Simulation summary

niobium oxide (NbO2) (#12), at the lattice parameters of VO2 by HSE => calculated band gap Eg 0.00 eV [experimental value: unstrained NbO2 (I41/a): band gap 0.88 eV]
Li2CaSiO4 (#152) by r²SCAN => calculated band gap Eg 5.48 eV
InGaN2 (P-4m2) by GW (G₀W₀@PBE) => calculated band gap Eg 0.90 eV [experimental value: In0.5Ga0.5N (alloy, wurtzite, P63mc): band gap 1.75 eV (film, 295 K, optical absorption)]
ordered CuGa0.5Al0.5O2 (#164) by GGA-PBE => calculated band gap Eg 1.20 eV [experimental value: CuGa0.5Al0.5O2 (alloy, R-3m): band gap 2.84 eV (optical absorption)]
Rb2WCl6 (Fm-3m), at 0.5 GPa by r²SCAN => calculated band gap Eg 0.00 eV
t-PtBi2 by optB86b-vdW => calculated band gap Eg 0.00 eV [experimental value: band gap 0 eV (trigonal layered, metallic, no gap)]
MgZnSe2 (R3m) by HSE06@PBE => calculated band gap Eg 2.63 eV
MgSiO3 (#155), ε = +2.4% along [1-100], all other strain components zero by HSE06@PBE => calculated band gap Eg 6.45 eV [experimental value: unstrained MgSiO3 (enstatite, Pbca): band gap 8.8 eV (300 K, normal-incidence specular reflectance)]